Simulation summary

Calculations on the (131) facet of Cr₃B₂ in Cmmm (without spin polarization) with r²SCAN yield a workfunction of 4.35 eV.

With r²SCAN+rVV10, we obtain for Sb16S3F42 in P1 a total magnetic moment per atom of 0.00 μB/atom.

With r²SCAN, we obtain for Ca₁₅EuO₃₂ in C2 (remark: the magnetic order is undecided) a maximum atomic magnetic moment μ_max of 6.70 μ_B, a net magnetization of 0.14 T and a magnetic energy difference ΔE = E_other − E_FM (lowest-energy other order) of 0.0 meV per magnetic atom.

Calculations on Bi₅HfO₁₉N₄F in P1 with HSE06 yield a calculated min. direct gap of 3.98 eV and a calculated band gap with SOC of 3.00 eV.

With r²SCAN, we obtain for the Hᵢ defect in Nb₁₃Yb₆C₁₈ in R-3 a binding energy for single-H insertion of 1.59 eV, a partial atomic volume of a single added H atom of 0.3 Å^3 and a ΔM_tot of the cell on adding one H atom of 0.00 μ_B.

With r²SCAN, we obtain for ordered PbZr₀.₅Ti₀.₅O₄ in P2/c a r2SCAN electronic dielectric constant of 5.98.

With r²SCAN, we obtain for CuSc7Zr8N16 in P-3m1 a cohesive energy E_c of 6.78 eV/atom and a DOS at E_F of 0.192 per eV per atom.

Calculations on dicobalt boride in P6₂22 (elements: metals) with r²SCAN yield a lowest formation energy of an A_B + B_A antisite defect pair of 2.57 eV.

With r²SCAN+rVV10, we obtain for Mg₃SeS₂ in Immm a formation energy of -1.62 eV/atom.

With r²SCAN+rVV10, we obtain for the (010) facet of Cs₂SiAs₂ in Ibam (remark: about 0.5 eV less on a face of like energy) an ionization energy (IE) calculated with a semilocal XC functional of 2.12 eV and an electron affinity E_ea calculated with a semilocal XC functional of 0.74 eV.

With r²SCAN, we obtain for the (310) facet of Sn₅O₆ in Cc a surface energy γ of 0.47 J m⁻².

Calculations on Hg₂CuTi₂ in I4/mmm with r²SCAN+rVV10 yield a formation energy of -0.07 eV/atom.

With G₀W₀@r²SCAN, we obtain for InO(NO3) in P21/c a calculated E_g^G₀W₀ of 4.84 eV.

Calculations on the (001) facet of Ag₂Y₅ in C2/c with r²SCAN yield a workfunction of 3.23 eV.

Calculations on the (103) facet of Hf₅Ba₃O₁₃ in I-4m2 with r²SCAN yield a surface energy γ of 1.31 J m⁻².

Calculations on Cu₅Bi₅Pb₄SrO₁₀Se₅ in P4/n with r²SCAN yield a modulus of rigidity of 21 GPa and an E of 53 GPa.

Calculations on LaRu2Si in I41/amd with r²SCAN+rVV10 yield a formation energy of -0.61 eV/atom.

With r²SCAN+rVV10, we obtain for In₁₁GdGe₆Te₃₅Se in P1 a crystal density of 5.26 g/cm3, a signed distance to the hull of all other phases (positive above) of 138 meV per atom and a cohesive energy E_c of 2.95 eV/atom.

With HSE06, we obtain for gallium orthoniobate in C2/m a calculated bandgap energy of 5.12 eV.

Calculations on Ta₂TiMgN₄ in P-3m1 with r²SCAN (remark: the magnetic order is undecided) yield a total magnetic moment per atom of 0.01 μB/atom.

Calculations on HfPb₂S₄ in Pbam with r²SCAN+rVV10 yield a crystal density of 6.99 g/cm3, a signed distance to the hull of all other phases (positive above) of 28 meV per atom and a cohesive energy E_c of 4.74 eV/atom.

Calculations on TiNi3 in P63/mmc with r²SCAN yield a modulus of rigidity of 106 GPa and an E of 274 GPa.

Calculations on Ge₉O₁₇ in P2₁ with r²SCAN yield a crystal density of 6.03 g/cm3, a signed distance to the hull of all other phases (positive above) of 40 meV per atom and a cohesive energy E_c of 4.94 eV/atom.

With r²SCANh, we obtain for Cu16CdGa15Se16S15At in P1 a formation energy of -0.66 eV/atom.

Calculations on the (110) facet of Bi₄Pb₃Pd₃ in I-43d with r²SCAN+rVV10 yield a workfunction of 3.99 eV.

With r²SCAN+rVV10, we obtain for ordered GaSb₀.₂As₀.₈ in I-4 a total magnetic moment per atom of 0.00 μB/atom.

With r²SCAN, we obtain for the (310) facet of Be₃CdTe₄ in P-43m (remark: perhaps lowered by a distortion) a surface energy γ of 0.52 J m⁻².

With r²SCAN+D4, we obtain for molybdenum(IV) telluride in R32 a calculated min. direct gap of 1.16 eV. As measured, MoTe2 (P63/mmc) has a smallest direct gap of 1.06 eV (roughly, as the A exciton's energy, at an unstated temperature, by spectroscopic ellipsometry, on exfoliated multilayer flakes).

Calculations on the (110) facet of RhRuY₂ in Fm-3m with r²SCAN yield a workfunction of 3.66 eV.

With r²SCAN, we obtain for CsNb₁₆V₉Cr₁₂Si₆Bi₂ in P-6m2 a total magnetic moment per atom of 0.00 μB/atom.

Calculations on Al₃FeAc₄O₁₂ in Im-3m (ion: H, by: interstitial, directions: 3) with r²SCAN (on a learned potential's structures, which DFT didn't relax again where its forces were small, with any size correction from that potential's own relaxations) (remark: here with no correction for the supercell's size) yield a 3D percolation barrier for interstitial H migration of 0.24 eV.

With r²SCAN, we obtain for ReUB₄ in Cmmm a total magnetic moment per atom of 0.00 μB/atom.